Simulation summary

With rev-vdW-DF2, we obtain for rhombohedral Pb3VPO8 (R3m, #160) a ΔH_f of -2.04 eV per atom.
Calculations on cubic Sc3GaN (Pm-3m, #221) with MACE-MPA-0 (machine-learned potential) yield a ΔH_f of -1.19 eV per atom.
Calculations on orthorhombic Cd4SSeTe2 (Pmm2, #25) with PBEsol (remark: doubtful: it includes the strain energy of another functional's geometry) yield a ΔH_f of -0.30 eV per atom.
With PBEsol, we obtain for rhombohedral SrZrAs2 (R-3m, #166) a ΔH_f of -1.17 eV per atom.
Calculations on cubic Ta4C3N (Pm-3m, #221) with PET-OMAD-S (machine-learned potential) yield a ΔH_f of -0.80 eV per atom.
With rSCAN, we obtain for CdZnTe2 (P3m1) (remark: doubtful: it includes the strain energy of another functional's geometry) a ΔH_f of -0.54 eV per atom.
In the lab, HfPd3 (P63/mmc) shows a formation enthalpy of -354 kJ/mol. Calculations on D024 HfPd3 (P63/mmc, #194) with PET-OMat-S (machine-learned potential) yield a ΔH_f of -0.87 eV per atom.
Calculations on monoclinic strontium tellurite (P21/m, #11) with SevenNet-l3i5 (machine-learned potential) yield a ΔH_f of -1.94 eV per atom.
Calculations on orthorhombic Ca2MgCr2O7 (Cmc21, #36) with PBE+U yield a ΔH_f of -2.62 eV per atom.
Calculations on CaNSe3 (R-3) with LDA (remark: doubtful: it includes the strain energy of another functional's geometry) yield a ΔH_f of -0.38 eV per atom.
With PBE+U, we obtain for rhombohedral PbCu3Cr4O12 (R-3, #148) a ΔH_f of -1.67 eV per atom.
With PBE, we obtain for trigonal BiGaN2 (P3m1, #156) a ΔH_f of 0.40 eV per atom.
Calculations on trigonal TaNbC (P3m1, #156) (P3m1-type order, 30% pairs of dissimilar atoms) with MACE-MPA-0 (machine-learned potential) yield a ΔH_f of -0.58 eV per atom.
With PBEsol, we obtain for cubic perovskite lead(II) zirconate a ΔH_f of -2.50 eV per atom.
Calculations on orthorhombic Al2BP3 (C2221, #20) (C2221 atomic arrangement) with PBE+D3(BJ) (remark: doubtful: it includes the strain energy of another functional's geometry) yield a ΔH_f of -0.40 eV per atom.
Calculations on TaWSe4 (P-6m2) with PBE (remark: doubtful: it includes the strain energy of another functional's geometry) yield a ΔH_f of -0.66 eV per atom.
With PBEsol, we obtain for trigonal CaZn2Sb2 (P-3m1, #164) a ΔH_f of -0.43 eV per atom.
Calculations on orthorhombic MoTeO6 (Pmn21, #31) with PBE (remark: doubtful: it includes the strain energy of another functional's geometry) yield a ΔH_f of -0.95 eV per atom.
Calculations on hexagonal Zr5NiPb3 (P63/mcm, #193) with PBE yield a ΔH_f of -0.33 eV per atom.
When GeSb2Te4 (phase not stated) is measured, the formation enthalpy is -0.136 eV/atom. With rev-vdW-DF2, we obtain for rhombohedral GST-124 (R3m, #160) a ΔH_f of -0.11 eV per atom.
With r²SCAN, we obtain for monoclinic Ti4RuNi3Si4 (Pm, #6) a ΔH_f of -0.85 eV per atom.
Calculations on tetragonal HfZr2N3 (I4/mmm, #139) with PBEsol yield a ΔH_f of -1.97 eV per atom.
Calculations on WMoO6 (Cmm2) (started as Cmm2 (form 2)) with r²SCAN (remark: doubtful: a label or description may not fit the structure that was computed) yield a ΔH_f of -2.21 eV per atom.
With LDA, we obtain for monoclinic Fe2CoPt (P2/m, #10) (remark: doubtful: it includes the strain energy of another functional's geometry) a ΔH_f of 0.08 eV per atom.